Al₃AsSe₃ in Cm
functional: an optimally tuned hybrid (PBE-based)
tuned fraction of short-range exact exchange: 39.7 %
mean-square spread of the Wannier orbital chosen for optimal tuning: 2.27 Å²

BiInTa2O8 in P-1
functional: r2SCAN+rVV10 with the gap of HSE06, with independent particles
film extinction coefficient at 633 nm: 0.00
index of refraction of the film at 633 nm: 2.29

CsCl-type CdLa in Pm3̄m
functional: r2SCAN
hyperbolic window width ΔE: 0.00 eV
CIE 1976 a,b chroma: 9
lightness L*: 81.9
CIELAB red–green component: -7
CIE 1976 colour parameter b*: 6
lowest plasma energy ħω_p over all polarisations: 4.22 eV

CaFe₂As₂ (calcium iron arsenide) in I4/mmm
functional: r2SCAN+DMFT at 600 K with no U on the anions and a fixed double counting
T_vis of a 10 nm metal film from DMFT: 43 %
PM-phase bandgap E_g in the DMFT calculation of optical spectra: 0.0 eV
∫σ_DMFT(ω)dω/∫σ_band(ω)dω for ħω below 0.5 eV: 98 %
DMFT absorption coefficient at 5000 nm: 17.5 per μm
DMFT reflectance at 5000 nm: 75 %
DMFT solar absorptance of a flat surface: 51 %

Zr₈C₃N₂ in C2/m
functional: r2SCAN
imaginary part of the interband dielectric function averaged over 800–2500 nm: 28.3
mean absorption cross section per unit volume of a small sphere in water at wavelengths from 700 to 1350 nm: 5.59 μm² per μm³
mean absorption cross section per unit volume of a small sphere in water at wavelengths from 400 to 700 nm: 18.0 μm² per μm³

Sc₂GeTe in R3̄m, (101̄7)-oriented surface
functional: r2SCAN+rVV10
γ_surf: 1.0 J m⁻²

TiNaK₂OF₅ in I4
functional: r2SCAN
rigidity modulus: 27 GPa
E-modulus: 69 GPa

Cs₂WO₄ (cesium tungsten oxide) in Pnma, (210)-oriented surface
functional: r2SCAN+rVV10
γ_surf: 0.4 J m⁻²

Sr₆YGaB₆O₁₈ in R3̄
functional: DD-RSH-CAM with spin-orbit coupling
theoretical E_g: 8.6 eV

tetragonal ReTlO₄
functional: r2SCAN
V/N: 18 Å^3/atom
measured: ReTlO4 (P21/c): volume 18.22 Å³/atom (diffraction)

CaTm₂O₄ (calcium thulium oxide) in Pnma
functional: HSE06
remark: 4f levels left out
theoretical direct gap E_g^dir: 5.48 eV
theoretical SOC-corrected band gap: 5.46 eV

ordered Mg₀.₂₅Cd₀.₇₅S in Pmn2₁
functional: r2SCAN+rVV10
bulk modulus B: 62 GPa

Zr₄TlC₂ (zirconium thallium carbide) in Cmcm
functional: r2SCAN
bulk modulus B: 154 GPa

Lu₂Mn₂O₇ (lutetium manganese oxide) in Fd3̄m
functional: r2SCAN
net magnetization: 0.5 μB per atom
measured: saturation moment per atom 0.4727 μB (powder, 5 K, magnetization versus field)

NiHfF₆ (nickel hafnium fluoride) in R3̄, (011̄2)-oriented surface
functional: r2SCAN+U
ionisation energy: 9.3 eV

MgSb2Te4 in R-3m
functional: r2SCAN+rVV10, averaged at 300 K
⟨m_h*⟩: 0.44 m₀